Simulation summary

crystal, symmetry, system, functional, remark, result, expt.
V₃Mn₆Zn₂Cd, "Cmmm, #65", -, r2SCAN+rVV10, doubtful: it includes the strain energy of another functional's geometry, ΔEf -0.18 eV atom⁻¹, -
SiC (silicon carbide), "P-6m2, #187", -, rev-vdW-DF2, -, computed minimum direct band gap 1.821 eV, "SiC (cubic, F-43m): smallest direct gap = 6.0 eV (300 K)"
TlMgAlI₂Br₄, "C2, #5", -, r2SCAN, without LO-TO splitting, highest phonon wavenumber at q = 0 (without LO–TO splitting) 307 cm^-1, -
OsGaCl₆, "R-3m, #166", -, r2SCAN, not the ground state, density ρ 2.957 g cm⁻³; mean nearest-neighbor separation 2.369 Å; lattice parameter c 6.175 Å; average Ga-site bond length (14 nearest neighbors) 3.589 Å, -
ordered Hf₀.₇₅Ti₀.₂₅Ir, "Imm2, #44", -1.5% biaxial strain in the (100) plane, WC, -, D(E) averaged from about 0.2 eV below to about 0.2 eV above EF 0.725 states/eV per atom, -
NdRuAsO, "P4/nmm, #129", -, PBEsol, -, density ρ 8.417 g cm⁻³; mean nearest-neighbor separation 2.356 Å; a-axis lattice constant 4.038 Å; lattice parameter c 8.136 Å; average Nd-site bond length (4 nearest neighbors) 2.305 Å, a = 4.079 Å
W2CSi, Imm2, -, r2SCAN+rVV10+SOC, -, computed band gap Eg 0.00 eV, -
InGa₆P₅As₂, "R3m, #160", "-2.25% uniaxial strain along [11-20], other dimensions held", r2SCAN, without LO-TO splitting, highest phonon wavenumber at q = 0 (without LO–TO splitting) 389 cm^-1, -
rucklidgeite (PbBi₂Te₄), "R-3m, #166", -, r2SCAN+rVV10, -, lowest zone-center optical phonon frequency (negative if imaginary) 28.43 cm^-1, -
GaBAs2, R3m, at 2.5 GPa, HSE06, -, volume per atom 17.6 Å^3/atom, -
SrGaAs, "P3m1, #156", -, PET-OMAD-S (machine-learned potential), -, lowest zone-center optical phonon frequency (negative if imaginary) 122.2 cm^-1; mean phonon thermal conductivity κph at a temperature of 300 K 4.571 W m⁻¹ K⁻¹; phonon thermal conductivity perpendicular to the c-axis at 300 K 4.714 W m⁻¹ K⁻¹; c-axis component of the lattice thermal conductivity tensor at 300 K 4.285 W m⁻¹ K⁻¹; mean κ_lat of the monoisotopic crystal at T = 300 K 4.582 W m⁻¹ K⁻¹, -
Nb₂VMn₃, "P4/mmm, #123", +3% biaxial strain in the (110) plane, r2SCAN, -, D(E) averaged from about 0.2 eV below to about 0.2 eV above EF 0.303 states/eV per atom; strain energy per atom 26.61 meV per atom; half-trace of the in-plane stress tensor (compression negative) 9.916 GPa, -